ZrCl<sub>4</sub> (P2/c), at a pressure of 6 GPa / PBE+D3(BJ) / computed band gap: 2.97 eV
La<sub>2</sub>NF<sub>2</sub>Br (P-6m2) / HSE06@PBE (remark: doubtful) / computed band gap: 4.85 eV
ZrSn2PtSe8 (C2/m), +4.5% shear strain between [001] and [010] / r2SCAN / computed band gap: 0.42 eV
InBAl<sub>2</sub>Sb<sub>4</sub> (Pm) / PBE0 (remark: doubtful: the step to a band edge, which was taken from another method's bands, may not hold here) / computed band gap: 1.30 eV
WMoS4 (P-6m2), -1% biaxial strain in the (0001) plane / HSE06@PBE / computed band gap: 1.31 eV [experiment: unstrained WMoS4 (alloy, P63/mmc): band gap 1.4 eV (photoluminescence at ambient conditions)]
hexagonal close-packed Pd, +2% biaxial (10-10) strain at constant perpendicular cell length / PBEsol / computed band gap: 0.00 eV [experiment: unstrained Pd (Fm-3m): band gap 0 eV (a metal, no gap)]
CuPt-ordered Ga<sub>0.5</sub>Al<sub>0.5</sub>As (R3m) / GW (G0W0 from PBE) / computed band gap: 1.49 eV
Ba4MgZnAs4 (I222), -1.5% biaxial strain in the (001) plane / HSE06@PBE (remark: doubtful: the step to a band edge, which was taken from another method's bands, may not hold here) / computed band gap: 1.32 eV
ordered GaTe<sub>0.5</sub>Se<sub>0.5</sub> (P-6m2), at a pressure of 3 GPa / HSE06@PBE / computed band gap: 0.80 eV [experiment: GaTe0.5Se0.5 (alloy, monoclinic, C2/m): band gap 1.8 eV (nanostructure, photoluminescence)]
SnHfO4 (Cmmm) / GW (G0W0 from PBE) / computed band gap: 3.69 eV
Cs3TaO8 (I-42m, No. 121) / HSE06@PBE / computed band gap: 5.59 eV
CsLiPb2Cl6 (P4/mmm), at 1.5 GPa / LDA / computed band gap: 1.86 eV
zinc-blende CdS (F-43m) / PBE0 / computed band gap: 2.52 eV [experiment: band gap 2.42 eV (sphalerite, 298 K)]
rutile NiF2 (P42/mnm), -0.8% biaxial strain in the (001) plane / HSE06 / computed band gap: 6.00 eV [experiment: unstrained NiF2 (P42/mnm): band gap 9.0 eV]
SnGeSeTe, two-dimensional crystal, uniaxially strained by +1% along a shortest lattice vector / HSE06@PBE / computed band gap: 0.99 eV
GaIn<sub>3</sub>Se<sub>3</sub>S (P3m1) / WC / computed band gap: 0.30 eV
VNbS4 (P-6m2), -1.2% biaxial strain in the (0001) plane / HSEsol / computed band gap: 0.00 eV
SnHfSi2O8 (Pm), Pm order with 22% unlike pairs / WC (remark: doubtful: a label or description may not fit the structure that was computed) / computed band gap: 2.15 eV
Ga2LuAlO6 (R3) / HSE06@PBE / computed band gap: 5.09 eV
VLaO<sub>3</sub> (Pnma), magnetic ordering: ferromagnetic / PBE / computed band gap: 0.00 eV [experiment: VLaO3 (Pnma): optical gap 1.0 eV (indirect absorption edge, approximate)]
ordered GeSe<sub>0.5</sub>Te<sub>0.5</sub> (Cm), Cm ordering, 56% unlike pairs / HSE06@PBE / computed band gap: 0.63 eV
Mn2PI (Cm), -3% uniaxial strain along [100], other dimensions held / HSE06 / computed band gap: 1.93 eV
α2-GaTi<sub>3</sub>, -0.75% [11-20] uniaxial strain / r²SCAN+rVV10 / computed band gap: 0.00 eV
BN (P-6m2) / HSE06 / computed band gap: 5.64 eV [experiment: optical gap 6.04 eV (deep-UV cryogenic micro-photoluminescence of the exciton)]
VTiNb<sub>2</sub>O<sub>8</sub> (Pmmm), under biaxial strain of -1.5% in the (001) plane / PBEsol / computed band gap: 0.00 eV
AuNaBr<sub>2</sub> (R-3m), at a pressure of 0.5 GPa / optB88-vdW / computed band gap: 0.85 eV
TaReS4 (P-6m2) / PBEsol / computed band gap: 0.00 eV
hexagonal In2GaAlO6 (indium gallium aluminum oxide) (P-6m2), under biaxial strain of +3% in the (11-20) plane / PBE / computed band gap: 1.32 eV
Pt<sub>2</sub>Si (P6<sub>3</sub>/mmc), at a pressure of 8 GPa / PBE / computed band gap: 0.00 eV
ordered In<sub>1.5</sub>Ga<sub>0.5</sub>S<sub>3</sub> (R3), +0.75% [11-20] uniaxial strain / PBE / computed band gap: 0.18 eV
As<sub>2</sub>Se<sub>3</sub> (C2/m) / HSE06@PBE / computed band gap: 0.87 eV [experiment: As2Se3 (amorphous): optical gap 1.8 eV (300 K, optical absorption)]
InScYN<sub>3</sub> (P3m1) / HSE06 / computed band gap: 2.17 eV